Simulation summary

When Hf2Zr3MoN6 [No. 8] (-2.25% biaxial strain in the (100) plane) is calculated with GGA-PBE, the lattice parameter a is 12.46 angstrom, the unit-cell edge length b is 3.051 angstrom, the lattice parameter c is 7.547 angstrom, the crystallographic density Dx is 9.923 g/cc, the average nearest-neighbour interatomic distance is 2.205 angstrom and the shortest Hf–neighbor distance in the first coordination shell is 2.197 angstrom.
When ordered W0.5Mo0.5O3 [No. 35] is calculated with GGA-PBE, the lattice parameter a is 10.80 angstrom, the unit-cell edge length b is 10.83 angstrom, the lattice parameter c is 3.945 angstrom, the crystallographic density Dx is 5.409 g/cc, the average nearest-neighbour interatomic distance is 1.784 angstrom and the shortest Mo–neighbor distance in the first coordination shell is 1.736 angstrom.
When InScBiI [No. 187] is calculated with vdW-DF-cx, the average DOS within approximately ±0.2 eV of the Fermi level is 0.615 states/eV per atom.
When SrY2Ta2O9 [No. 139] (at 4 GPa) is calculated with r²SCAN, the electron band mass is 0.44 m₀.
When ordered NaGa0.5Al0.5O2 [No. 7] is calculated with GGA-PBEsol, the calculated energy band gap is 3.26 eV.
When FeCoNi2 [No. 166] (-1% biaxial strain in the (0001) plane) is calculated with EAM (force field), the energy relative to the unstrained structure is 2.556 meV per atom and the half-trace of the in-plane stress tensor (compression negative) is -3.781 GPa.
We ran PET-OMat-S (machine-learned potential) on TiTaAl2 [No. 139] and found that its lowest Γ-point phonon frequency excluding acoustic modes (imaginary reported as negative) is 112.5 cm⁻¹.
We ran LDA on a sheet of MnFeP2Se6 and found that its IP is 4.99 eV.
As measured, unstrained Cu2O (cuprite, Pn-3m) has a highest zone-centre phonon of 605 cm⁻¹ (single crystal, infrared reflectance with Kramers-Kronig transformation). We ran LDA on Cu2O [Pn-3m] (+3% uniaxial strain along [111]) (remark: without LO-TO splitting) and found that its ω_max(Γ) is 700 cm⁻¹.
Experiment gives HgSe (F-43m) an electron mass of 0.03 m_e (density-of-states). We ran GGA-PBE on HgSe (mercury(II) selenide) [No. 154] (remark: doubtful) and found that its electron band mass is 0.73 m₀.
When Sr4AlNbO8 [No. 12] is calculated with GGA-PBE (remark: without LO-TO splitting), the ω_max(Γ) is 740 cm⁻¹.
Experimentally, unstrained MnNi3 (Pm-3m) has a volume of 11.60 Å³/atom (diffraction). We ran GGA-PBE on MnNi3 [P4/mmm] (-0.8% uniaxial strain along [001]) and found that its volume per atom is 11.2 Å³/atom.
We ran MACE-MPA-0 (machine-learned potential) on Lu2PtCoC2 [No. 47] and found that its G_VRH is 69.50 GPa and its E_VRH is 180.3 GPa.
When ZrTiGe2 [Pmmn] (at 9 GPa) is calculated with GGA-PBE, the average DOS within approximately ±0.2 eV of the Fermi level is 0.364 states/eV per atom.
We ran PET-OMat-S (machine-learned potential) on Hg3SeTe2 [No. 20] and found that its volume per atom is 34.8 Å³/atom.
Experiment gives HAlO2 (Pnma) a volume of 7.38 Å³/atom (diffraction). When HAlO2 [Pa-3] (started as Pa-3) is calculated with PET-MAD-S 1.6 (machine-learned potential), the volume per atom is 6.7 Å³/atom.